DFT results

Q: What does MACE-MPA-0 (machine-learned potential) give for HfZrCN in P-6m2, No. 187 (superlattice, 2/2 stacking)?
A: The average volume per atom is 12.5 Å³ per atom.

Task: estimate the DFT (PBEsol) result for Pb₂Cd₂Se₂TeS in Pc, No. 7 (superlattice, 2/2 stacking).
Answer: average volume per atom 26.9 Å³ per atom

Q: What does DFT (PBEsol) give for chalcopyrite silver gallium selenide in I-42d, No. 122?
A: The average volume per atom is 24.5 Å³ per atom.
As measured, it has a volume of 24.42 Å³/atom (diffraction).

Task: estimate the MACE-MPA-0 (machine-learned potential) result for PdCo₄ in C2/m, No. 12.
Answer: average volume per atom 12.0 Å³ per atom

Task: estimate the PET-OMAD-S (machine-learned potential) result for ordered Zr₀.₅Ti₀.₅ in P-6m2, No. 187 (superlattice, 3/3 stacking).
Answer: average volume per atom 19.5 Å³ per atom

Task: estimate the WC result for ordered Ta₀.₅Nb₀.₅Sb₂ in P2/c, No. 13 (superlattice, 2/2 stacking).
Answer: average volume per atom 22.6 Å³ per atom

Q: What does Stillinger-Weber (force field) give for CdZnSeS in P-4m2, No. 115 (superlattice, 2/2 stacking)?
A: The average volume per atom is 23.8 Å³ per atom.

Q: What does DFT (r2SCAN) give for Sr₂TaSnO₆ in P4/mmm, No. 123?
A: The average volume per atom is 13.6 Å³ per atom.

Task: estimate the DFT (PBE) result for ordered Hf₀.₅Ti₀.₅O₂ in I-4m2, No. 119 (superlattice, 1/1 stacking).
Answer: average volume per atom 12.9 Å³ per atom

Q: What does DFT (PBEsol) give for PtPdSi₂ in P2₁/m, No. 11?
A: The average volume per atom is 14.8 Å³ per atom.

Task: estimate the Stillinger-Weber (force field) result for Cd₃ZnS₂Se₂ in Pm, No. 6.
Answer: average volume per atom 25.0 Å³ per atom

Q: What does DFT (PBEsol) give for smithsonite (zinc carbonate)?
A: The average volume per atom is 9.3 Å³ per atom.
As measured, it has a volume of 9.39 Å³/atom (diffraction).

Q: What does DFT-LDA give for marcasite-type osmium diphosphide in Pnnm, No. 58?
A: The average volume per atom is 14.3 Å³ per atom.
In the lab, it shows a volume of 14.45 Å³/atom (120 K, diffraction).

Q: What does SevenNet-0 (machine-learned potential) give for FeCoPt2B4 in Pm (remark: doubtful: it relaxed to a cell whose proportions differ from the given one's by over 8%)?
A: The average volume per atom is 9.7 Å³ per atom.

Q: What does DFT (r2SCAN) give for LiCuTa₂O₆ in R32, No. 155 (superlattice, 1/1 stacking)?
A: The average volume per atom is 10.8 Å³ per atom.

Task: estimate the DFT (PBEsol) result for Ti₂TaNbRu₄ in P4/mmm, No. 123 (superlattice, 2/2 stacking).
Answer: average volume per atom 14.8 Å³ per atom

Task: estimate the DFT (PBEsol) result for V₃Mn₃Sn₂ in P-6m2, No. 187.
Answer: average volume per atom 14.1 Å³ per atom

Task: estimate the DFT (PBEsol) result for PbSnSSe in P4/mmm.
Answer: average volume per atom 26.2 Å³ per atom

Task: estimate the SevenNet-0 (machine-learned potential) result for ordered RhSi₀.₅Ge₀.₅ in Pmc2₁, No. 26 (superlattice, 1/1 stacking).
Answer: average volume per atom 14.7 Å³ per atom

Q: What does DFT (r2SCAN) give for Nb₂W₄IrPt in Pm, No. 6?
A: The average volume per atom is 16.1 Å³ per atom.

Task: estimate the PET-OMat-S+D3(BJ) (machine-learned potential) result for CdZnSeTe in Pmm2, No. 25.
Answer: average volume per atom 28.4 Å³ per atom

Task: estimate the EAM (force field) result for AlAg in Pmma, No. 51 (superlattice, 3/3 stacking).
Answer: average volume per atom 16.8 Å³ per atom
Measurements on AlAg (R-3m) find a volume of 17.18 Å³/atom (diffraction).

Task: estimate the SevenNet-l3i5 (machine-learned potential) result for Ga₂AlInO₆ in Cm, No. 8 (superlattice, 1/1 stacking).
Answer: average volume per atom 11.6 Å³ per atom

Task: estimate the PBE+D2 result for rock-salt magnesium selenide in Fm-3m, No. 225.
Answer: average volume per atom 20.4 Å³ per atom

Q: What does PET-OMat-S (machine-learned potential) give for LaYRh₂As₂ in Imm2, No. 44 (superlattice, 1/1 stacking)?
A: The average volume per atom is 21.3 Å³ per atom.

Task: estimate the SevenNet-0 (machine-learned potential) result for HgZnSTe in P3m1, No. 156.
Answer: average volume per atom 28.5 Å³ per atom

Q: What does DFT (PBE) give for fcc technetium?
A: The average volume per atom is 14.5 Å³ per atom.
As measured, Tc (P63/mmc) has a volume of 14.30 Å³/atom (diffraction).

Q: What does DFT (PBE) give for Au2CuPdIn3Sn in Pm (2 + 2 superlattice)?
A: The average volume per atom is 20.6 Å³ per atom.

Task: estimate the DFT (PBE) result for tungsten digermanide in I4/mmm, No. 139.
Answer: average volume per atom 15.4 Å³ per atom

Q: What does DFT (PBE) give for antiperovskite ZnCNi₃?
A: The average volume per atom is 10.7 Å³ per atom.

Q: What does DFT (r2SCAN) give for Cd4SSe2Te in Pmmm?
A: The average volume per atom is 23.6 Å³ per atom.

Q: What does PBE+D3(BJ) give for HfSnCl₈ in P-1, No. 2 (superlattice, 2/2 stacking)?
A: The average volume per atom is 27.3 Å³ per atom.